First-principles data

* Hg2Mn2MgTe5 in Cm, ferromagnetic configuration: BEEF-vdW (remark: doubtful: it includes the strain energy of another functional's geometry) formation energy per atom -0.27 eV per atom
* Cr3WV4N4 in Amm2: HSE06 average volume per atom 9.8 Å³/atom
* MnCo2InN in P4/mmm: r²SCAN magnetization M 1.05 μB/atom
* PbO in Pnma: LDA (remark: doubtful) average volume per atom 17.8 Å³/atom [experiment: PbO (P4/nmm): volume = 19.63 Å³/atom (78 K, diffraction)]
* Pb2BiNaO6 in C2/m: HSE06 electron effective mass 0.48 m0
* beta-BeO: r²SCAN average volume per atom 7.1 Å³/atom [experiment: volume = 6.97 Å³/atom (diffraction)]
* MnC18N5H16O4 in P-1, +4.5% uniaxial strain along [001], other dimensions held: RS-DDH calculated band-gap energy 3.94 eV
* Sc2TiPd in P4/mmm: MS2 density of states within about 0.2 eV of the Fermi energy 1.188 states/eV per atom, Fermi velocity averaged over the Fermi surface 2.536 10⁵ m/s
* Al4SrBaO8 in P-31m: GGA-PBEsol formation energy per atom -3.13 eV per atom
* Zr3CP in Cmcm: GGA-PBEsol density of states within about 0.2 eV of the Fermi energy 0.413 states/eV per atom, isotropic shear modulus μ (Hill approximation) 104.9 GPa, Hill Young's modulus E_H 261.2 GPa, ν_VRH 0.245, longitudinal wave velocity of the polycrystalline aggregate 6.917 km/s, transverse acoustic velocity v_T in polycrystalline form 4.017 km/s
* WHfAg2O6 in Fm-3m: r2SCANh calculated smallest valence-to-conduction band gap at the same k-point 2.906 eV
* Rh3Zn2 in R-3m: MACE-MPA-0 (machine-learned potential) lowest q = 0 optical phonon frequency ν_opt (minus sign if imaginary) 58.74 cm^-1
* Ni2KS2 in I4/mmm: LDA calculated band-gap energy 0.00 eV [experiment: band gap = 0 eV (a metal, no gap)]
* CaGeC2O6 in R-3: GGA-PBEsol median energy of optical excitations 7.350 eV
* C24H12Cl4N4O2S8 in P-1, P = 0.5 GPa: rVV10 lowest q = 0 optical phonon frequency ν_opt (minus sign if imaginary) 37.90 cm^-1
* C12H8Br2AgN4 in P-1: LDA (remark: doubtful: it includes the strain energy of another functional's geometry) formation energy per atom 0.01 eV per atom
* GaAg2Ca3 in P4/mmm, ε_biax = +2% in the (100) plane: r²SCAN c-axis length 11.59 Å, volumetric mass density 4.406 g cm⁻³, average nearest-neighbour interatomic distance 3.209 Å, min. Ag–1NN distance 3.221 Å, longest Ag–neighbour distance in the first coordination sphere 3.224 Å, ε_⊥ (normal to the (100) plane) -1.101 %
* Ag4LaSr3 in R-3m: r²SCAN density of states within about 0.2 eV of the Fermi energy 0.736 states/eV per atom
* Gd2B3C2 in Cmmm, +0.75% uniaxial deformation along [001]: CHGNet 0.3.0 (machine-learned potential) strain energy per atom 0.301 meV per atom, σ (uniaxial, tension positive) 1.094 GPa
* MoNbC2 in P-6m2, at 5 GPa: mBEEF density of states within about 0.2 eV of the Fermi energy 0.392 states/eV per atom, Fermi velocity averaged over the Fermi surface 4.526 10⁵ m/s
* SnWS2Se2 in P3m1: LDA density of states within about 0.2 eV of the Fermi energy 0.249 states/eV per atom
* NaBaSnNbO6 in F-43m: MACE-MPA-0 (machine-learned potential) (remark: without LO-TO splitting) highest Γ-point phonon frequency 781 cm^-1
* CdF2 in Pnma, +1% biaxial strain in the (010) plane: r²SCAN strain energy per atom 0.922 meV per atom, mean in-plane stress (negative in compression) 1.557 GPa
* VCsCl6 in F-43m: r²SCAN calculated band-gap energy 1.12 eV